DFT results

SrEuNBr (P63mc) by DFT-r2SCAN (remark: the magnetic order is undecided) → largest atomic moment 6.69 μB, magnetisation 0.87 T, lead of parallel spins over the best other order 1 meV per magnetic atom
Hf4C3Br2 (P-3m1) by r²SCAN+rVV10 → net moment 0.00 μB/atom
K3La3Te2S4 (R-3m) by DFT-r2SCAN → density 3.93 g/cm³, energy above competing phases 35 meV/atom, cohesive energy 4.58 eV/atom
Sr4Hg5O8I2 (C2/m) by DFT-HSE06 → calculated band gap 2.45 eV
thallium gold selenide (TlAu3Se2) (P-3m1) by vdW-DF-cx → net moment 0.00 μB/atom
wurtzite manganese(II) oxide, double counting: following, kelvin: 600 by PBEsol+DMFT at 600 K, paramagnetic → gap of the paramagnet by DMFT 2.3 eV, paramagnet's largest lasting local moment along one axis by DMFT 4.8 μB, largest instantaneous local moment along one axis by DMFT 4.83 μB; vs measured: MnO (manganosite, Fm-3m): band gap = 3.6 eV
manganese fluoride (Mn4F15) (C2) by PBE+U → density 3.04 g/cm³
thorium germanate (P4/nbm) by DFT-r2SCAN → net moment 0.00 μB/atom
BiSnO2I (Cmcm) by DFT-HSE06 → net moment 0.00 μB/atom
intermetallic Eu3Pd2 (R-3) by DFT-r2SCAN → volume 27.6 Å³/atom; vs measured: volume = 28.34 Å³/atom (diffraction)
KPd2SiTe4 (I-42m) by DFT-r2SCAN → energy of formation -0.36 eV/atom
lithium manganese niobium oxide (Li3Mn2Nb3O12) (R3) by DFT-r2SCAN → density 4.80 g/cm³, energy above competing phases 47 meV/atom, cohesive energy 5.80 eV/atom
lithium nickel germanide (Li2NiGe) (I4/mmm) by DFT-r2SCAN → net moment 0.00 μB/atom
tantalum vanadium hydride (TaV2H2) (P-6m2) by DFT-r2SCAN → volume 10.0 Å³/atom
rubidium cobalt oxide (RbCo3O6) (C2/m) by r²SCAN+U → largest atomic moment 1.05 μB, magnetisation 0.00 T, lead of parallel spins over the best other order -18 meV per magnetic atom
RbNbO2 (P63/mmc) by r²SCAN+rVV10 → bulk modulus 154 GPa
perovskite manganese titanate by PBEsol+DMFT at 600 K, paramagnetic → largest instantaneous local moment along one axis by DMFT 4.86 μB, paramagnet's largest lasting local moment along one axis by DMFT 4.8 μB
scandium iridium germanide (Sc4Ir7Ge6) (Im-3m) by DFT-r2SCAN → density 12.05 g/cm³, energy above competing phases -109 meV/atom, cohesive energy 6.18 eV/atom, states at Fermi level 0.38 per eV per atom
palladium thiophosphate (P-3m1) by r²SCAN+rVV10 → energy of formation -0.38 eV/atom
potassium lead fluoride (K3PbF7) (Cm) by DFT-r2SCAN → net moment 0.00 μB/atom
intermetallic Zr2Pt (Fd-3m) by DFT-r2SCAN → density 10.04 g/cm³, energy above competing phases 36 meV/atom, cohesive energy 6.48 eV/atom, states at Fermi level 0.63 per eV per atom
potassium tungsten fluoride (KWF6) (Immm) by r²SCAN+U → density 2.99 g/cm³, energy above competing phases 19 meV/atom
scheelite-type silver perrhenate by evGW0 → calculated band gap 4.62 eV
Cm2Mo3Si4 (P21/c) by DFT-r2SCAN → density 9.68 g/cm³, energy above competing phases -31 meV/atom, cohesive energy 5.37 eV/atom, states at Fermi level 0.49 per eV per atom
NaNi3BiS2 (R-3m) by r²SCAN+rVV10 → energy of formation -0.40 eV/atom
calcium yttrium oxide (Ca7Y2O10) (P-1) by DFT-r2SCAN → calculated band gap 4.35 eV
barium yttrium indium selenide (Ba2YInSe5) (Cmc21) by LAK → calculated excess of the least direct gap over the band gap in LAK 0.00 eV
chromium niobate (Imma) by r²SCAN+U → shear modulus 110 GPa, Young's modulus 273 GPa; vs measured: CrNbO4 (alloy, P42/mnm): shear modulus = 100 GPa, Young's modulus = 253 GPa
RbSbTe2 (P63/mmc) by r²SCAN+rVV10 → energy of formation -0.60 eV/atom
U3O8(OH)2 (P-1) by DFT-r2SCAN → mean voltage with Li down to 0.05 V 0.88 V, capacity for Li down to 0.05 V 673 mAh/g, change of volume with Li down to 0.05 V 52 %
lutetium copper antimonide (Lu3Cu3Sb4) (I-43d) by r²SCAN+rVV10 → volume 20.8 Å³/atom
intermetallic LaYMg2Co4 (Pmm2) by DFT-r2SCAN → net moment 0.77 μB/atom